{"compound": "Ru5NiCu4", "space_group": "P3m1", "method": "HSEsol", "DOS near E_F (about ±0.2 eV) [states/eV per atom]": 0.427, "spin polarization near the Fermi level [%]": -16.15}
{"compound": "Re3Fe2Co3", "space_group": "Pm", "method": "HSE06", "DOS near E_F (about ±0.4 eV) [states/eV per atom]": 0.513, "spin polarization near the Fermi level [%]": -12.84, "maximum site-projected spin moment [μ_B]": 3.213}
{"compound": "Bi12HfO20", "space_group": "I23", "method": "PBEsol", "hole effective mass (harmonic mean over directions) [mₑ]": 0.881}
{"compound": "ordered Cd0.6Hg0.4S0.6Te0.4", "space_group": "I-4m2", "system": "+2.4% uniaxial strain along [001], other dimensions held", "method": "r2SCAN", "strain energy [meV/atom]": 2.666, "uniaxial normal stress (compression negative) [GPa]": 1.371}
{"compound": "LiNi5", "space_group": "R32", "system": "spins alternating (10-10) planes", "method": "PBEsol", "net magnetization [Bohr magnetons per atom]": 0.00}
{"compound": "Sr2MgTe3", "space_group": "P-3m1", "system": "P3m1 order with 33% unlike pairs", "method": "PBEsol", "volume per atom [Å³/atom]": 32.5}
{"compound": "tetragonal BaFe2As2", "space_group": "I4/mmm", "method": "PBE", "volume per atom [Å³/atom]": 20.2, "experimental value": "volume 20.43 Å³/atom (293 K, diffraction)"}
{"compound": "PuSe", "space_group": "Pm-3m", "method": "r2SCAN", "Debye temperature (elastic) [K]": 211.8}
{"compound": "B2AsBi", "space_group": "R3m", "system": "+1% uniaxial strain along [11-20]", "method": "PBEsol", "volume per atom [Å³/atom]": 16.9}
{"compound": "Li2MgSiTe4", "space_group": "I-4", "system": "on the lattice of Li2MgGeTe4", "method": "PET-OMat-S (machine-learned potential)", "C44 [GPa]": 16.08, "ν_VRH": 0.284, "v_L (polycrystal) [km/s]": 3.200, "transverse acoustic velocity v_T in polycrystalline form [km/s]": 1.757, "Debye temperature (elastic) [K]": 183.4}
{"compound": "LiCa2AgCl6", "space_group": "R3", "system": "at 1 GPa", "method": "vdW-DF", "volume per atom [Å³/atom]": 25.7}
{"compound": "Cu6TiWSe8", "space_group": "F-43m", "method": "PBEsol", "volume per atom [Å³/atom]": 21.2}
{"compound": "ZnTe", "space_group": "P6422", "system": "-1.2% biaxial strain in the (11-20) plane", "method": "PBEsol", "calculated minimum direct band gap [eV]": 0.428, "experimental value": "unstrained ZnTe (cubic, F-43m): band gap 2.28 eV (300 K, direct)"}
{"compound": "Co2NiCu4", "space_group": "P1", "method": "MACE-MPA-0 (machine-learned potential)", "volume per atom [Å³/atom]": 11.5}
{"compound": "CS2", "space_group": "C2/c", "method": "r2SCAN+D3(BJ)", "K_0 [GPa]": 6}
{"compound": "Ti12Cu3Ni", "space_group": "I4/mmm", "system": "-1% uniaxial strain along [110]", "method": "r2SCAN", "mean transverse strain ε_trans [%]": 0.376}